Calculated properties

We ran DFT (PBEsol) on a slab cut parallel to the (101) plane of Ta₅Nb₂ (roughly 10 Å in thickness, a {710} face of the cubic parent, outermost tantalum substituted with vanadium) and found that its calculated band gap is 0.00 eV.

We ran rVV10 on a (100)-oriented RuCo₄Ni₂ surface [#107] (6.3 Å thick) and found that its calculated band gap is 0.00 eV.

We ran HISS+SOC on the (001) surface of SrSnF6 [Fm-3m] (4.4 Å film) and found that its calculated band gap is 8.82 eV.

When a (100)-oriented BaVNiP₂ surface [#119] (7.7 Å thick) is calculated with hybrid DFT (HSE06) (remark: doubtful), the calculated band gap is 0.43 eV.

We ran r²SCAN+D3(BJ) on a free-standing 2D crystal of CrSiTe₃ (chromium silicon telluride) [#148] (number of layers: 2) and found that its calculated band gap is 0.67 eV. Experiment gives bulk CrSiTe3 (layered rhombohedral R-3) a band gap of 0.4 eV (single crystal, 300 K, UV-visible absorption).

We ran DFT (r2SCAN) on Y₂Sc₆SbAs₇ [#44] and found that its calculated band gap is 0.00 eV.

When Lu₂PdCu [#26] is calculated with DFT (r2SCAN), the calculated band gap is 0.00 eV.

When a (100)-oriented MgCd₄O₅ surface [#82] (3.9 Å thick) is calculated with mTASK, the calculated band gap is 1.93 eV.

We ran TM on LaHfRh₂ [#123] and found that its calculated band gap is 0.00 eV.

We ran HSE12+SOC on a (112̄0)-oriented LaAg₂Zn surface [#166] (9.1 Å thick) and found that its calculated band gap is 0.00 eV.

When Ti₂Au [#139] is calculated with vdW-DF-cx, the calculated band gap is 0.00 eV.

We ran LC-ωPBE on Zn₄STe₂Se [#6] and found that its calculated band gap is 6.18 eV.

When a (112̄0)-oriented SrMg₂Pt surface [#160] (11.5 Å thick) is calculated with hybrid DFT (HSE06), the calculated band gap is 0.00 eV.

We ran HSEsol on a (110)-oriented TaOsSb surface [#216] (13.1 Å thick) and found that its calculated band gap is 0.31 eV.

We ran hybrid DFT (HSE06) on a slab cut parallel to the (100) plane of Sc₂Pt₂Ga (thickness ≈ 8 Å, indices referred to the ordered cell, Al substituted for the outermost Ga) and found that its calculated band gap is 0.00 eV.

When a (110)-oriented Mn₅Fe₂Ni₃ surface [#65] (9.3 Å thick) is calculated with hybrid DFT (HSE06), the calculated band gap is 0.00 eV.